1. ScCu3O6 [Cmmm], -1% uniaxial strain along [010]: v2-sregTM mean density of states in a window of roughly ±0.2 eV centred on EF 0.664 states/eV per atom
2. Ti₂VAu [Ama2]: r2SCAN mean density of states in a window of roughly ±0.2 eV centred on EF 0.788 states/eV per atom, energy relative to the P42/mmc phase -12.78 meV/atom
3. TiZrCr [Imma]: r2SCAN mean density of states in a window of roughly ±0.2 eV centred on EF 1.398 states/eV per atom
4. BiCoO3 [R3m]: PBEsol mean density of states in a window of roughly ±0.2 eV centred on EF 0.696 states/eV per atom, spin polarization ratio near the Fermi energy -69.25 %, maximum site-projected spin moment 1.208 Bohr magnetons [experiment: BiCoO3 (tetragonal, P4mm): ordered moment 3.24 μB (for Co)]
5. NbHfSTe₃ [P3m1]: r2SCAN+rVV10 mean density of states in a window of roughly ±0.2 eV centred on EF 0.650 states/eV per atom
6. Ti₆In₂N [P3̄m1], at 4.5 GPa: HSE06 mean density of states in a window of roughly ±0.2 eV centred on EF 0.799 states/eV per atom
7. Pt₇Cu [Fm3̄m], +2% biaxial strain in the (001) plane: optB88-vdW mean density of states in a window of roughly ±0.2 eV centred on EF 1.303 states/eV per atom
8. Au3AgSn3 [Cm]: PBEsol mean density of states in a window of roughly ±0.2 eV centred on EF 0.354 states/eV per atom
9. Ti₅SnGa₂O₂ [Amm2]: vdW-DF-cx mean density of states in a window of roughly ±0.2 eV centred on EF 0.554 states/eV per atom
10. ZnAuSb [P6₃mc]: PBEsol+D3(BJ) mean density of states in a window of roughly ±0.2 eV centred on EF 0.387 states/eV per atom
11. Pb5Sn3 [P4/mmm]: AM05 (remark: doubtful) mean density of states in a window of roughly ±0.2 eV centred on EF 0.420 states/eV per atom
12. Co₄Ni₃Cu [P2/m], -1% uniaxial strain along [010]: PBEsol mean density of states in a window of roughly ±0.2 eV centred on EF 1.044 states/eV per atom, spin polarization ratio near the Fermi energy -69.78 %, maximum site-projected spin moment 1.689 Bohr magnetons, E(ε) − E(0) 1.072 meV/atom, uniaxial stress σ (positive in tension) -3.429 GPa
13. MgNb₂C [R3m]: PBEsol+SOC mean density of states in a window of roughly ±0.2 eV centred on EF 0.557 states/eV per atom
14. Zr2PdCu [P4/mmm], +2% uniaxial strain along [110]: BEEF-vdW mean density of states in a window of roughly ±0.2 eV centred on EF 1.125 states/eV per atom, average vF 3.298 10⁵ m/s, E(ε) − E(0) 1.804 meV/atom, uniaxial stress σ (positive in tension) 1.760 GPa
15. YPt2P2 [P4/nmm]: r2SCAN mean density of states in a window of roughly ±0.2 eV centred on EF 0.219 states/eV per atom
16. MnFe [P4/mmm]: TM (remark: doubtful) mean density of states in a window of roughly ±0.2 eV centred on EF 1.505 states/eV per atom, average vF 3.133 10⁵ m/s, relative energy E_rel vs. the CuPt-type polymorph 26.80 meV/atom
17. ordered WSi₁.₅Ge₀.₅ [Amm2]: LAK mean density of states in a window of roughly ±0.2 eV centred on EF 0.072 states/eV per atom
18. SrAg6Si2 [P4/mmm], on the lattice of CaAg6Si2: SCAN+rVV10 mean density of states in a window of roughly ±0.2 eV centred on EF 0.270 states/eV per atom
19. VMnFeGa [F4̄3m], +3.6% uniaxial strain along [111], other dimensions held: MS-B86bl (remark: doubtful) mean density of states in a window of roughly ±0.2 eV centred on EF 0.594 states/eV per atom, average vF 1.914 10⁵ m/s, spin polarization ratio near the Fermi energy -94.56 %, maximum site-projected spin moment 1.452 Bohr magnetons
20. Zr₂Au₄Zn₃ [C2/m]: r2SCAN mean density of states in a window of roughly ±0.2 eV centred on EF 0.410 states/eV per atom
21. Ba₂Cu₂PAs [P6̄m2], +3% biaxial strain in the (10-10) plane, other dimensions held: PBEsol mean density of states in a window of roughly ±0.2 eV centred on EF 0.179 states/eV per atom, E(ε) − E(0) 17.46 meV/atom, average in-plane stress (tensile positive) 3.834 GPa
22. ZrScC₄ [P6/mmm], on the lattice of ZrScB4: LAK mean density of states in a window of roughly ±0.2 eV centred on EF 0.332 states/eV per atom
23. Ge7C [Pmm2]: MS2 mean density of states in a window of roughly ±0.2 eV centred on EF 0.052 states/eV per atom
24. Mn₃Co₃Ni₂ [Immm], +3% biaxial strain in the (100) plane, other dimensions held: PBEsol mean density of states in a window of roughly ±0.2 eV centred on EF 1.145 states/eV per atom, spin polarization ratio near the Fermi energy 26.69 %, maximum site-projected spin moment 2.873 Bohr magnetons, E(ε) − E(0) 22.22 meV/atom, average in-plane stress (tensile positive) 10.34 GPa
25. Mg3YTe4 [Cmmm]: r2SCAN mean density of states in a window of roughly ±0.2 eV centred on EF 0.364 states/eV per atom
26. MgLa₂CoCd [P4/mmm]: r2SCAN mean density of states in a window of roughly ±0.2 eV centred on EF 0.800 states/eV per atom
27. CoNi [Pmma], at 20 GPa: LDA mean density of states in a window of roughly ±0.2 eV centred on EF 1.005 states/eV per atom, average vF 2.669 10⁵ m/s, spin polarization ratio near the Fermi energy -70.02 %, maximum site-projected spin moment 1.585 Bohr magnetons, orbital part of the moment on the most strongly magnetic element 0.063 Bohr magnetons [experiment: CoNi (alloy, Fm-3m) at ambient pressure: ordered moment 1.8 μB (for Co, neutron diffuse scattering)]
28. PbSb₃ [R3̄m]: PBEsol mean density of states in a window of roughly ±0.2 eV centred on EF 0.313 states/eV per atom
29. Fe₂Al₃ [P3̄m1]: LDA (remark: not the ground state) mean density of states in a window of roughly ±0.2 eV centred on EF 1.213 states/eV per atom, spin polarization ratio near the Fermi energy -41.18 %, maximum site-projected spin moment 1.074 Bohr magnetons
30. PtNi₃Si₂ [P6̄m2], at 1.5 GPa: PBEsol mean density of states in a window of roughly ±0.2 eV centred on EF 0.550 states/eV per atom
31. Zr₄VC₄ [I4/m]: r2SCAN mean density of states in a window of roughly ±0.2 eV centred on EF 0.397 states/eV per atom, spin polarization ratio near the Fermi energy 26.10 %, arithmetic mean of the Voigt and Reuss shear moduli 136.3 GPa, Young's modulus (Voigt–Reuss–Hill average) 327.8 GPa, C11 356.8 GPa, C12 93.73 GPa
32. Mg₂HfAl [P4/mmm], on the lattice of Mg2HfIn: HSEsol mean density of states in a window of roughly ±0.2 eV centred on EF 0.328 states/eV per atom, average vF 6.581 10⁵ m/s